Ti5TaC6 (space group C2/m, monoclinic) | GFN1-xTB (tight binding) | V/N: 9 Å^3/atom
TiMoS5 (space group Pmn2_1, orthorhombic), pressurized to 1 GPa | DFT-PBEsol (remark: doubtful: the cell's symmetry or starting geometry may have kept it from a lower structure) | d_max from S to its first coordination shell: 2.465 Å | volume change: -2.825 %
MgScAlO4 (space group R3m, rhombohedral), (0001) in-plane biaxial strain of +1.5% | DFT-PBEsol | calculated lowest direct bandgap: 4.134 eV
HgZnCl4, isolated sheet | DFT-PBE (remark: doubtful) | lattice parameter along the a axis: 3.839 Å | b: 6.542 Å | mean distance to the closest neighbouring atom: 2.502 Å | distance from zinc to the closest atom in its first coordination shell: 2.406 Å | d_max from Zn to its first coordination shell: 2.586 Å
Cd4HgS5 (space group P3m1, trigonal), -0.8% strain applied along the [0001] axis | Stillinger-Weber (force field) | V/N: 25 Å^3/atom
AlB2-type ZrB2 | PET-OMat-S (machine-learned potential) | bulk modulus B0: 226 GPa; vs expt.: bulk modulus 218 GPa
Al4TeSeS2, sheet | DFT-PBE | calculated VBM–CBM gap: 1.5 eV
In4GaP5 (space group Imm2, orthorhombic), +3% uniaxial deformation along [001], cell otherwise fixed | PET-OMat-S (machine-learned potential) | strain energy Es: 6.306 meV per atom | σ (uniaxial, tension positive): 2.651 GPa
BaSnZr2O6 (space group Amm2) | BLYP | formation enthalpy: -3.1 eV per atom
Co3Cu (space group P4/mmm) | PET-OMat-S (machine-learned potential) (remark: without LO-TO splitting) | maximum zone-center phonon frequency (no LO-TO splitting): 260 1/cm
CsKBr2 (space group P-3m1, trigonal), (0001) in-plane biaxial strain of +0.75% | PET-OMat-S (machine-learned potential) | lowest optical-branch frequency at the BZ center (negative for an imaginary mode): 46.31 1/cm
Li2VSe2 (space group P-4m2) | HSEsol | total magnetic moment per atom: 0.6 μB per atom
Ru2RhAl (space group P2/m, monoclinic), pressurized to 5 GPa | MACE-MPA-0 (machine-learned potential) | V/N: 14 Å^3/atom
Si (space group C2/m, monoclinic), (001) in-plane biaxial strain of +0.8% | modified Tersoff (force field) | lowest optical-branch frequency at the BZ center (negative for an imaginary mode): 78.37 1/cm
GaSe, isolated sheet, -1.5% in-plane uniaxial strain perpendicular to the shortest lattice vector | MACE-MPA-0 (machine-learned potential) | lowest optical-branch frequency at the BZ center (negative for an imaginary mode): 57.28 1/cm
SnSi2O6 (space group C2, monoclinic) | vdW-DF-cx | electron effective mass: 0.66 m0
Fe (space group Fm-3m) | PET-OMat-S (machine-learned potential) | bulk modulus B0: 109 GPa; vs expt.: Fe (α, bcc, Im-3m): bulk modulus 173 GPa (single crystal, 298 K, derived from measured single-crystal elastic constants)
In3Al (space group P-6m2, hexagonal) | DFT-PBE | lattice parameter along the a axis: 3.279 Å | lattice parameter c: 10.62 Å | ρ_calc: 6.237 g/cm3 | mean distance to the closest neighbouring atom: 3.139 Å
rock-salt NbN | DFT-r2SCAN | density of states within about 0.2 eV of the Fermi energy: 0.472 states/eV per atom | average band velocity magnitude at EF: 8.640 10⁵ m/s | G_VRH: 137.6 GPa | isotropic Young's modulus in the Voigt–Reuss–Hill (VRH) scheme: 361.8 GPa | elastic tensor component C11: 688.3 GPa | elastic tensor component C12: 142.5 GPa; vs expt.: shear modulus 165 GPa (Voigt average of elastic constants measured by neutron scattering), Young's modulus 360 GPa (cubic, 298 K), C11 608 GPa (295 K, neutron scattering), C12 134 GPa (295 K, neutron scattering)
Ta3Re7 (space group P3m1) | DFT-PBEsol | formation enthalpy: 0.1 eV per atom
CsCl-type TiRu | revPBE | density of states within about 0.2 eV of the Fermi energy: 0.254 states/eV per atom | average band velocity magnitude at EF: 7.310 10⁵ m/s
Fe3CoB4 (space group Pm, monoclinic) | DFT-PBE | total magnetic moment per atom: 0.4 μB per atom
Tl2S, isolated sheet | WC | E_vac − E_VBM: 4.7 eV
In2GaAs2Sb (space group Imm2), -0.75% biaxial strain in the (001) plane | DFT-PBE | calculated VBM–CBM gap: 0.0 eV
Fe11Ni (space group P-6m2, hexagonal) | PET-OMat-S (machine-learned potential) (remark: without LO-TO splitting) | maximum zone-center phonon frequency (no LO-TO splitting): 293 1/cm
AuPO2 (space group R-3m, rhombohedral), in the unit cell of AuAsO2 | DFT-PBE (remark: doubtful) | density of states within about 0.2 eV of the Fermi energy: 0.085 states/eV per atom
SrNi2Ge2 (space group I4/mmm, tetragonal), +1% strain applied along the [001] axis | DFT (LDA) | density of states within about 0.2 eV of the Fermi energy: 0.641 states/eV per atom | strain energy Es: 0.384 meV per atom | σ (uniaxial, tension positive): 0.681 GPa
MgLaScO4 (space group I4mm) | DFT-r2SCAN | calculated lowest direct bandgap: 3.340 eV
Ba2TaSnO6 (space group P4/mmm, tetragonal), in the unit cell of Pb2TaSnO6 | DFT (LDA) | average Ba-site bond length (12 nearest neighbors): 2.858 Å
Ni3Cu5 (space group P2/m), +1.5% biaxial strain in the (010) plane | SevenNet-0 (machine-learned potential) | strain energy Es: 3.100 meV per atom | average in-plane stress (σxx + σyy)/2 (tensile > 0): 2.922 GPa
WP (space group P-6m2) | DFT-PBE | density of states within about 0.2 eV of the Fermi energy: 0.398 states/eV per atom | average band velocity magnitude at EF: 6.592 10⁵ m/s | G_VRH: 141.3 GPa | isotropic Young's modulus in the Voigt–Reuss–Hill (VRH) scheme: 354.7 GPa | elastic tensor component C11: 368.4 GPa | elastic tensor component C12: 136.1 GPa
MnO2 (space group Pa-3), spins ferromagnetic | PBE+U | largest on-site spin moment: 3.222 μB; vs expt.: MnO2 (P42/mnm): ordered moment 2.34 μB (for Mn)